With r2SCAN, we obtain for the (110) surface of In4 Ir4 Sr3 (I-43m, #217) (terminated by a half-occupied layer of Sr, with In beneath) a displacement of surface strontium atoms away from the middle of the slab of -0.10 Å.
With r2SCAN with HSE06 band edges, we obtain for a C-on-O substitution in F1 O3 Se1 Y1 (P21/m, #11) (site 2e at 0.08 0.25 0.48) (remark: further charges may be stable) a trap level Et − Ev (1+/0) of 1.21 eV, a donor ionization energy (1+/0) of 4.29 eV, a trap level Et − Ev (0/2-) of 3.32 eV and a trap depth Ec − Et (0/2-) of 2.18 eV.
With r2SCAN, we obtain for the (100) surface of Co2 Ge3 Ho3 (Cmcm, #63) (Co2 Ge3 Ho3-terminated, with Co2 Ge3 Ho3 beneath) a workfunction of 3.94 eV.
Calculations on a native Sc interstitial in Nb1 O4 Sc1 (Pnc2, #30) with r2SCAN with HSE06 band edges (remark: further charges may be stable) yield a free-to-bound emission linewidth at room temperature (hole capture in charge state +2) of 0.45 eV.
Calculations on O22 Sn5 W8 (P63/m, #176) with r2SCAN yield an enthalpy of formation of -1.97 eV/atom.
Calculations on the complex formed by an interstitial H atom and an Y-on-Ca substitution in fluorite CaF2 with r2SCAN yield an association energy for (Y_Ca–H_i)^{×} formed from Y_Ca^{•} + H_i′ (isolated defects minus complex) of 0.73 eV.
With PBE0, we obtain for the complex formed by a Sc-on-Hf substitution and a Mg-on-Hf substitution in ordered Hf0.5Zr0.5O2 (Pc, #7) (an ordered alloy) (remark: the host may rearrange around Mg_Hf–Sc_Hf(+1); the host may rearrange around Mg_Hf–Sc_Hf(0)) a trap level Et − Ev (1+/0) of 1.14 eV.
With r2SCAN+rVV10, we obtain for the (001) surface of Li2 O3 Te1 (C2/c, #15) (Te-terminated, with O beneath) a γ_surf of 0.16 J/m2.
With r2SCAN with HSE06 band edges, we obtain for a N-on-O substitution in Ba1 O3 Ti1 (C2221, #20) (site 8c at 0.25 0.08 0.08, in the growth that favours it most) (remark: further charges may be stable) a formation energy ΔEf with the Fermi level at the center of the bandgap of 1.75 eV.
Calculations on Ca2 I2 S1 (R-3m, #166) with HSE06 yield a calculated Eg (1L) of 3.76 eV.
Calculations on a F-on-O substitution in Li2 O2 (C2/m, #12) (in equilibrium with the phases into which the crystal would decompose) with r2SCAN with HSE06 band edges (remark: further charges may be stable) yield a formation energy ΔEf with the Fermi level at the center of the bandgap of 0.62 eV.
Calculations on the (001) surface of H1 Ta1 (Cccm, #66) (Ta-terminated, with H beneath) with r2SCAN yield a workfunction of 4.80 eV.
Calculations on a neutral Ni vacancy in Ni1 P1 Zr4 (P4/mcc, #124) (Ni-rich) with r2SCAN yield an E_f of 2.02 eV.
Calculations on a Li-on-Sn substitution in O1 Sn1 (Pmn21, #31) with HSE06 yield a trap level Et − Ev (1+/1-) of 0.21 eV and a trap depth Ec − Et (1+/1-) of 1.87 eV.
With PBE0, we obtain for N on O's site next to a vacancy of Al in alpha-Al2O3 (R-3c) (remark: N_O–v_Al(+2) can rearrange into a lower defect; N_O–v_Al can rearrange into a lower defect; v_Al can rearrange into a lower defect) an association energy for (N_O–V_Al)^{••} formed from N_O^{••} + V_Al^{×} (isolated defects minus complex) of 5.62 eV.
With r2SCAN with HSE06 band edges, we obtain for F on S's site in RuSbS (P21/c) (in the growth that favours it most) an energy of formation for net charge +1 with the electron chemical potential at the VBM of 1.46 eV, an energy of formation for net charge 0 with the electron chemical potential at the VBM of 2.08 eV and an energy of formation for net charge -1 with the electron chemical potential at the VBM of 2.96 eV.
Calculations on the (20-1) surface of C6H8Cl2CuN2 (C2/m) (ending in Cl over 2 H) with r2SCAN+rVV10 yield an offset of occupied surface levels above the VB edge of 0.38 eV and a half the trace of the surface stress tensor (tensile positive) of 0.1 N/m.
With r2SCAN, we obtain for the (11-23) surface of huntite-type YGa3(BO3)4 (terminated by O (out of BO), with a half-occupied layer of B, Y, a half-occupied layer of O, O, O, a half-occupied layer of Ga, BO, 2 O, a half-occupied layer of O and Ga beneath and, on the other side, terminated by a half-occupied layer of O, with a half-occupied layer of Ga, B, 2 O, a half-occupied layer of O, O, a half-occupied layer of B, Ga, 2 O, 2 O, B (out of BO) and 2 Ga beneath) a mean E_surf of 1.08 J/m2, an offset of occupied surface levels above the VB edge of 0.75 eV, an E_CBM − ESS (lowest unoccupied surface state) of 1.42 eV and a half the trace of the mean surface stress tensor (tensile positive) of 1.5 N/m.
With CCSD(T) embedded in RPA+, we obtain for Na_i migration in Be1 O1 (wurtzite, singly positive) (remark: this method missed its lab check) a migration barrier in the (0 0 1) plane of 0.66 eV.
Calculations on the (100) surface of Al1 La2 Sb4 (P-4m2, #115) (terminated by a half-occupied layer of LaSb2, with LaAlSb2 beneath) with r2SCAN+rVV10 yield a displacement of surface lanthanum atoms away from the middle of the slab of -0.28 Å and a displacement of surface antimony atoms away from the middle of the slab of -0.07 Å.
With r2SCAN, we obtain for the (110) surface of As2 Be1 (C2/c, #15) (terminated by 2 As, with BeAs beneath) a calculated Eg(surface) of 0.63 eV.
With r2SCAN+rVV10, we obtain for the (201) surface of Bi1 Te2 (C2/m, #12) (Te-terminated, with Te and 2 Te beneath, from the bulk band edges) an electron affinity of 4.86 eV.
Calculations on Bi5 Cu4 S10 (C2/m, #12) with r2SCAN yield an average volume per atom of 22.0 Å³/atom. In experiments on it, the volume is 22.17 Å³/atom (diffraction).
With HSE06, we obtain for a Cl-on-S substitution in Al2 Bi1 S4 (P4/nnc, #126) (remark: further charges may be stable) a trap level Et − Ev (1+/1-) of 2.49 eV and a trap depth Ec − Et (1+/1-) of 0.89 eV.
With r2SCAN, we obtain for the (11-20) surface of black dioptase (CuSiO3) (R-3) (ending in 2 O over Si, from the bulk band edges) an electron affinity of 6.40 eV.
Calculations on O on Sb's site in AlSb (F-43m) with r2SCAN+rVV10 with HSE06 band edges (remark: further charges may be stable) yield a trap level Et − Ev (1+/1-) of 0.63 eV and a trap depth Ec − Et (1+/1-) of 1.13 eV.
Calculations on a vanadium-on-Ga substitution in ordered GaAs0.75P0.25 (P-43m, #215) with r2SCAN with HSE06 band edges yield a free-to-bound emission linewidth at room temperature (hole capture in charge state -1) of 0.22 eV.
With HSE06, we obtain for N on O's site in RbMoO3(IO3) (Pna21) (site 4a at 0.06 0.52 0.97) (remark: further charges may be stable) a trap level Et − Ev (3+/1-) of 1.98 eV and a trap depth Ec − Et (3+/1-) of 1.78 eV.
Calculations on the (001) surface of MnHP2O7 (P21/c) (ending in Mn over HO4, from the bulk band edges) with HSE06 yield an electron affinity of 5.44 eV.
With r2SCAN+rVV10 with HSE06 band edges, we obtain for a La-on-Ca substitution in Al2 Ca1 Te4 (P4/nbm, #125) (remark: further charges may be stable) a trap level Et − Ev (1+/0) of 1.95 eV and a donor ionization energy (1+/0) of 0.03 eV.
With r2SCAN, we obtain for the (001) surface of Fe2 Si2 Zr1 (I4/mmm, #139) (terminated by a half-occupied layer of Zr, with Si beneath) a workfunction of 3.52 eV.
With r2SCAN with HSE06 band edges, we obtain for an O-on-As substitution in As2 Zn1 (P43212, #96) (site 8b at 0.0 0.98 0.87) a free-to-bound emission linewidth at room temperature (hole capture in charge state -1) of 0.31 eV.